First-principles data

According to HSEsol, ZrMn4In (space group F-43m) (spins up-up-down-down) has a density of states within about 0.2 eV of the Fermi energy of 0.641 states/eV per atom and a max. atomic spin moment m_s of 3.174 μ_B.
At the hybrid DFT (HSE06) level, rhombohedral BiGaAs2 (space group No. 160) (lattice fixed to that of BiSbAs2) shows a density of states within about 0.2 eV of the Fermi energy of 0.107 states/eV per atom.
At the hybrid DFT (HSE06) level, Ti2AlC MAX phase (-1% [0001] uniaxial strain) shows a density of states within about 0.2 eV of the Fermi energy of 0.240 states/eV per atom, an energy relative to the unstrained structure of 1.244 meV atom⁻¹ and an applied uniaxial stress (σ > 0 for tension) of -2.979 GPa.
At the DFT (r2SCAN) level, HfPd4Al3 (space group R-3m) (-3% biaxial strain in the (0001) plane, other dimensions held) shows a density of states within about 0.2 eV of the Fermi energy of 0.454 states/eV per atom, an energy relative to the unstrained structure of 35.38 meV atom⁻¹ and an average of the two in-plane principal stresses (tension taken as positive) of -13.35 GPa.
According to DFT (LDA), tetragonal YTi2N3 (space group No. 139) (remark: doubtful: the average over energy may be far from the value at the Fermi level itself, and can even change the other way) has a density of states within about 0.2 eV of the Fermi energy of 0.421 states/eV per atom.
According to DFT (r2SCAN), tetragonal Sc4Sb2PSe (space group No. 123) has a density of states within about 0.2 eV of the Fermi energy of 0.264 states/eV per atom.
According to vdW-DF3-opt1, tetragonal Sc2Ag2Cu2InGa (space group No. 115) has a density of states within about 0.2 eV of the Fermi energy of 0.374 states/eV per atom.
According to DFT (r2SCAN), hexagonal Hf3Sn (space group No. 194) has a density of states within about 0.2 eV of the Fermi energy of 0.701 states/eV per atom.
According to DFT (PBEsol), monoclinic HfTiMo2N2 (space group No. 6) (under +2.25% shear between [001] and [010]) has a density of states within about 0.2 eV of the Fermi energy of 0.447 states/eV per atom, an energy relative to the unstrained structure of 3.290 meV atom⁻¹ and a σ_shear of 3.742 GPa.
At the PBEsol+SOC level, monoclinic MnFe2PtPd2 (space group No. 12) shows a density of states within about 0.2 eV of the Fermi energy of 0.705 states/eV per atom, a max. atomic spin moment m_s of 3.594 μ_B and a max. abs. orbital moment on a single atom of 0.061 μ_B.
At the DFT (PBEsol) level, a 2D sheet of TaWS2Se2 shows a density of states within about 0.2 eV of the Fermi energy of 0.520 states/eV per atom.
At the DFT (PBEsol) level, tetragonal Sr3NiN2O (space group No. 123) (remark: not the ground state) shows a density of states within about 0.2 eV of the Fermi energy of 0.245 states/eV per atom, a spin polarization P close to the Fermi level of -8.62 % and a max. atomic spin moment m_s of 0.902 μ_B.
According to DFT (PBEsol), tetragonal Fe4CoZn5 (space group No. 123) has a density of states within about 0.2 eV of the Fermi energy of 0.729 states/eV per atom, a spin polarization P close to the Fermi level of -56.55 %, a max. atomic spin moment m_s of 2.303 μ_B, a MAE per unit volume (positive for easy-axis anisotropy) of -0.831 MJ/m³ and an orbital magnetic moment of the most magnetic element of 0.058 μ_B.
At the rev-vdW-DF2 level, rhombohedral Sc4PtZnAlGa (space group No. 160) shows a density of states within about 0.2 eV of the Fermi energy of 0.568 states/eV per atom.
At the DFT (r2SCAN) level, trigonal CaMn2Sb2 (space group No. 164) (+2% equibiaxial strain in (0001)) (remark: not the ground state) shows a density of states within about 0.2 eV of the Fermi energy of 0.552 states/eV per atom, a spin polarization P close to the Fermi level of -11.44 % and a max. atomic spin moment m_s of 4.036 μ_B. In the lab, unstrained CaMn2Sb2 (trigonal CaAl2Si2-type, P-3m1) shows an ordered moment of 2.8 μB (for Mn, neutron diffraction).
At the rMS-RPBEl level, RhAl2 (space group Fm-3m) shows a density of states within about 0.2 eV of the Fermi energy of 0.472 states/eV per atom and a mean carrier speed at the Fermi energy of 8.114 10⁵ m/s.
At the DFT (PBEsol) level, tetragonal Hf5N4 (space group No. 87) (remark: doubtful: the k-mesh, or the interpolation on it, may be too coarse) shows a density of states within about 0.2 eV of the Fermi energy of 0.436 states/eV per atom.
At the DFT (r2SCAN) level, orthorhombic ScNi2Pt2Au (space group No. 44) (+2.4% biaxial strain in (001), no Poisson relaxation) shows a density of states within about 0.2 eV of the Fermi energy of 0.772 states/eV per atom and an average of the two in-plane principal stresses (tension taken as positive) of 8.958 GPa.
At the SCAN+rVV10 level, rhombohedral LaMnP2 (space group No. 166) shows a density of states within about 0.2 eV of the Fermi energy of 0.615 states/eV per atom, a mean carrier speed at the Fermi energy of 4.668 10⁵ m/s, a spin polarization P close to the Fermi level of 56.73 % and a max. atomic spin moment m_s of 3.784 μ_B.
According to optB88-vdW, tetragonal Hf2RePt (space group No. 123) has a density of states within about 0.2 eV of the Fermi energy of 0.510 states/eV per atom, a mean carrier speed at the Fermi energy of 4.861 10⁵ m/s, a Voigt-Reuss-Hill Poisson ratio ν_VRH of 0.326, a v_L (polycrystal) of 4.183 km/s, a shear sound speed (polycrystalline) of 2.126 km/s and a θ_D^el of 271.1 K.
According to DFT (LDA), rhombohedral Ag2Zn3Al3 (space group No. 155) (remark: doubtful) has a density of states within about 0.2 eV of the Fermi energy of 0.168 states/eV per atom.
At the DFT (PBEsol) level, tetragonal Co4CuIn5 (space group No. 123) shows a density of states within about 0.2 eV of the Fermi energy of 0.559 states/eV per atom, a spin polarization P close to the Fermi level of 19.43 % and a max. atomic spin moment m_s of 0.543 μ_B.
At the PBEsol+SOC level, tetragonal SrCa4Ag5 (space group No. 123) shows a density of states within about 0.2 eV of the Fermi energy of 0.690 states/eV per atom.
At the r2SCAN-L level, Ge3S4Te2 (space group P3m1) (+1% biaxial strain in the (0001) plane, other dimensions held) shows a density of states within about 0.2 eV of the Fermi energy of 0.530 states/eV per atom.
According to hybrid DFT (HSE06), orthorhombic Fe2AlB2 (space group No. 65) (+3.6% [100] uniaxial strain) has a density of states within about 0.2 eV of the Fermi energy of 0.152 states/eV per atom, a spin polarization P close to the Fermi level of -8.97 % and a max. atomic spin moment m_s of 1.806 μ_B. Experiment gives unstrained Fe2AlB2 (Cmmm) an ordered moment of 1.22 μB (for Fe, 5 K, SQUID saturation magnetization per Fe atom).
According to hybrid DFT (HSE06), ReCoIn (space group I4mm) has a density of states within about 0.2 eV of the Fermi energy of 0.402 states/eV per atom, a spin polarization P close to the Fermi level of -16.15 % and a max. atomic spin moment m_s of 1.184 μ_B.
At the DFT (LDA) level, cubic Co7Al (space group No. 225) (+0.8% equibiaxial strain in (001)) shows a density of states within about 0.2 eV of the Fermi energy of 1.470 states/eV per atom, a spin polarization P close to the Fermi level of -58.15 % and a max. atomic spin moment m_s of 1.389 μ_B.
According to DFT (r2SCAN), hexagonal GdHgGa (space group No. 194) (+2% [1-100] uniaxial strain) has a density of states within about 0.2 eV of the Fermi energy of 0.362 states/eV per atom, a spin polarization P close to the Fermi level of 0.88 % and a max. atomic spin moment m_s of 6.954 μ_B.
According to mTASK, tetragonal TiPdAu (space group No. 107) has a density of states within about 0.2 eV of the Fermi energy of 0.379 states/eV per atom and a mean carrier speed at the Fermi energy of 4.924 10⁵ m/s.
At the DFT (PBEsol) level, hexagonal MnAl2Ge (space group No. 194) (lattice fixed to that of MnAl2Si) shows a density of states within about 0.2 eV of the Fermi energy of 0.391 states/eV per atom.
According to DFT (LDA), 2H-TaS2 (space group P63/mmc) (-0.5% biaxial strain in the (0001) plane) has a density of states within about 0.2 eV of the Fermi energy of 0.759 states/eV per atom, an energy relative to the unstrained structure of 0.850 meV atom⁻¹ and an average of the two in-plane principal stresses (tension taken as positive) of -1.435 GPa.
According to DFT (LDA), trigonal Fe3Co4Pt3 (space group No. 156) has a density of states within about 0.2 eV of the Fermi energy of 1.176 states/eV per atom, a spin polarization P close to the Fermi level of -51.39 % and a max. atomic spin moment m_s of 2.582 μ_B.